hybrid DFT (HSE06) gives Y3GaO6 (space group Cmc21, #36) (-1% biaxial strain in the (001) plane) an average volume per atom of 13 Å³ per atom. DFT (r2SCAN) gives ordered Sr0.2Ca0.8Ag (space group P4/mmm, #123) an average volume per atom of 26 Å³ per atom. WC gives BaCrS2 (space group P4/nmm, #129) (spins parallel) an average volume per atom of 23 Å³ per atom. hybrid DFT (HSE06) gives Zr5SnN8 (space group F-43m, #216) an average volume per atom of 13 Å³ per atom. DFT (LDA) gives rock salt gallium monotelluride (+0.75% uniaxial strain along [001]) an average volume per atom of 24 Å³ per atom. In the lab, unstrained GaTe (C2/m) shows a volume of 29.94 Å³/atom (diffraction). DFT (r2SCAN) predicts that Nb3VO8 (space group Pmmm, #47) has an average volume per atom of 12 Å³ per atom. CHGNet 0.3.0 (machine-learned potential) gives reidite (zirconium(IV) silicate) (space group I41/a, #88) (at 16 GPa) an average volume per atom of 10 Å³ per atom. Measurements on ZrSiO4 (I41/a) at ambient pressure find a volume of 10.09 Å³/atom (diffraction). DFT (PBEsol) predicts that Co5CuTi6 (space group Cmmm) has an average volume per atom of 13 Å³ per atom.